Crystal & Space group & Method & Average volume per atom [Å^3/atom] & expt. \\
\hline
Pr$_4$Ru$_3$Rh$_{12}$Hg$_9$B$_8$ & Cmmm, no. 65 & r2SCAN & 16.4 & - \\
InBO$_3$ & C2/c, no. 15 & r2SCAN & 10.1 & InBO3 (R-3c): volume 10.36 Å³/atom (296 K, diffraction) \\
Ti3VReCoO & I41md & r2SCAN & 13.0 & - \\
AgNpO$_4$ & Cmmm, no. 65 & r2SCAN & 14.6 & - \\
MgRh$_2$Sn$_2$ & P$\bar{3}$m1, no. 164 & r2SCAN & 18.6 & - \\
Ca$_3$N$_4$ & C2/m, no. 12 & r2SCAN & 15.3 & - \\
Ta$_4$Ag & C2/m, no. 12 & r2SCAN & 17.9 & - \\
K2Mo3S13 & P31m & vdW-DF3-opt2 & 26.8 & - \\
Zr$_5$Nb$_3$N$_8$ & Im$\bar{3}$m, no. 229 & PBEsol & 11.3 & - \\
ZnIn$_2$GeN$_4$ & Pna2$_1$, no. 33 & r2SCAN & 13.4 & - \\
Sc$_2$CuSi & I4$_1$md, no. 109 & r2SCAN+rVV10 & 18.2 & - \\
PdCuSb$_2$ & P$\bar{3}$m1, no. 164 & r2SCAN & 20.1 & - \\
TiNbIr$_3$ & I4mm, no. 107 & r2SCAN & 15.2 & - \\
SrLa$_{22}$ThOTe$_{47}$ & P1, no. 1 & r2SCAN & 32.7 & - \\
MgPtZn$_2$ & I4/mmm, no. 139 & r2SCAN & 14.7 & - \\
CuHgInTe$_3$ & Cm, no. 8 & r2SCAN+rVV10 & 31.5 & - \\